* zinc-blende gallium arsenide in F-43m, (110) plane strained biaxially by +1%: GFN1-xTB (tight binding) atomic volume 24.4 Å³ per atom [measured: unstrained GaAs (F-43m): volume = 22.59 Å³/atom (diffraction)]